| Compound | Space group | System | Functional | Remark | Computed energy gap [eV] | measured |
|---|---|---|---|---|---|---|
| CrFeCoCd | F$\bar{4}$3m | - | r2SCAN | - | 0.0 | - |
| cubic Cs₂AgInCl₆ | - | P = 1 GPa | PBE | - | 1.0 | - |
| Ru2NbVN4 | Cm | +2.4% biaxial strain in the (001) plane | rev-vdW-DF2 | - | 0.0 | - |
| Al$_{2}$SeS | P6$_{3}$mc | - | HSE06 | - | 1.9 | - |
| VPBr | - | nanosheet, -1% in-plane biaxial strain | PBE | - | 0.0 | - |
| CuInO$_{2}$ | P3m1 | cell parameters taken from CuGaO$_{2}$ | WC | - | 0.0 | - |
| Y$_{3}$GaP$_{4}$ | Pm$\bar{3}$m | - | HSEsol | - | 0.0 | - |
| Ni$_{2}$OS | R$\bar{3}$m | - | PBE | doubtful: the gap is so narrow that the bands may be crossed or inverted | 0.1 | - |
| LaNbO$_{4}$ | Pmc2$_{1}$ | - | PBEsol | - | 2.8 | LaNbO4 (monoclinic fergusonite, C2/c): band gap 4.35 eV (powder, UV-vis diffuse reflectance) |
| CsCuI$_{3}$ | P6$_{3}$/mmc | cell parameters taken from CsMnI$_{3}$ | PBE | - | 0.0 | - |
| Cs$_{6}$OBr$_{4}$ | R$\bar{3}$c | (0001) plane strained biaxially by -1.6% | PBEsol+D3(BJ) | - | 1.9 | - |
| HfPtS2Se2 | P2/m | - | GW (G₀W₀@PBE) | - | 1.2 | - |
| GaAlN$_{2}$ | P3m1 | - | GW (G₀W₀@PBE) | - | 4.3 | - |
| α-BiI | - | C2/m starting geometry (form 2) | r2SCAN+D3(BJ) | - | 0.8 | band gap 0.17 eV (roughly, a direct gap, at 80 K, by angle-resolved photoemission, on a single crystal) |
| BaMg$_{2}$Bi$_{2}$ | P$\bar{3}$m1 | +2.4% uniaxial deformation along [0001] | PBE | - | 0.6 | - |
| Li$_{4}$GeSiSe$_{6}$ | Cm | cell parameters taken from Li$_{4}$GeSiS$_{6}$ | HSEsol | - | 2.3 | - |
| LiTaO3 | Cmcm | - | WC | - | 3.7 | LiTaO3 (R3c): band gap 4.6 eV |
| wurtzite ZnSe | - | - | PBEsol | - | 1.3 | band gap 2.8 eV (wurtzite, 0 K, direct) |
| YScO$_{3}$ | R$\bar{3}$c | - | PBE0 | - | 6.2 | YScO3 (phase not stated): band gap 5.8 eV (film, co-sputtered on Ge) |
| ZnPbO$_{2}$ | P4mm | -3% [100] uniaxial strain, lateral dimensions fixed | LDA | - | 1.1 | - |
| RuCo$_{2}$Ni$_{2}$Si$_{10}$ | R3m | - | SCAN | - | 0.0 | - |
| Ga$_{4}$TeSe$_{2}$S | P3m1 | P3m1 chemical order, 0% hetero-pairs | PBE0@PBE | - | 1.7 | - |
| MoS3 | - | sheet | HSE06@PBE | - | 2.2 | - |
| Hf$_{3}$SnO$_{8}$ | Cmmm | - | PBE0@PBE | - | 4.6 | - |
| SnGeSi | Imm2 | +1.6% (100) biaxial strain, out-of-plane dimension fixed | PBE | - | 0.0 | - |
| WMoCo6 | P-6m2 | at 20 GPa | r2SCAN | - | 0.0 | - |
| hcp Ag | P6$_{3}$/mmc | (0001) plane strained biaxially by -3.6% | PBEsol | - | 0.0 | unstrained Ag (phase not stated): band gap 0 eV (a metal, no gap) |
| MgO | F$\bar{4}$3m | - | HSE06@PBE | - | 5.0 | MgO (Fm-3m): band gap 7.67 eV (ground-state structure, not zinc-blende; at Γ) |
| MgZn3O4 | P3m1 | +1.6% uniaxial strain along [1-100] | LAK | - | 1.9 | Mg0.25Zn0.75O (alloy, wurtzite, P63mc): band gap 3.8 eV (film, 300 K, optical absorption) |
| ScBiTi2O6 | R3 | - | HSE06 | - | 0.0 | - |
| TaNbN$_{2}$ | Imm2 | +2% uniaxial deformation along [001] | PBE | - | 0.0 | - |
| Li$_{2}$HfWO$_{6}$ | R3 | -4.5% uniaxial deformation along [0001] | PBEsol | - | 3.1 | - |